| Formula | Space group | System | Functional | Calculated Eg [eV] | experiment |
|---|---|---|---|---|---|
| RbNaH2 | P4/mmm | - | SCAN | 2.51 | - |
| CsCuO | Cmcm | (100) surface, 5.9 Å film | PBEsol | 0.77 | - |
| orthorhombic HfTiGe2Si2 | F222, #22 | - | LDA | 0.00 | - |
| Hf2Ta3 | C2/m | (001) surface, 8.7 Å film | PBEsol | 0.00 | - |
| trigonal BaCa2F6(10-10) slab | P-3m1, #164 | thickness t = 10.5 Å | HSE06@PBE | 7.67 | - |
| rutile germanium(IV) oxide(001) slab | P42/mnm, #136 | thickness t = 4.3 Å | HSE06@PBE | 2.28 | bulk GeO2 (rutile, P42/mnm): band gap 4.68 eV (10 K, optical absorption) |
| trigonal Te | P3121 | (10-11) surface, 14.8 Å film | HSE06 | 0.00 | bulk Te (hexagonal, P3121): band gap 0.33 eV |
| CdSe (cadmium(II) selenide) | - | (110)-oriented film, around 13 angstroms thick, outermost selenium swapped out for sulfur | HSE06@PBE | 1.77 | - |
| tetragonal CoZrP2(100) slab | P4/nmm, #129 | thickness t = 3.6 Å | PBE | 0.00 | - |
| CdGeBrCl5 | - | sheet | optB88-vdW | 2.30 | - |
| HfZr5N6 | C2/m | (100) surface, 6.9 Å film | PBE | 0.00 | - |
| monoclinic Ti6GaAl5(001) slab | C2/m, #12 | thickness t = 11.8 Å | PW91 | 0.00 | - |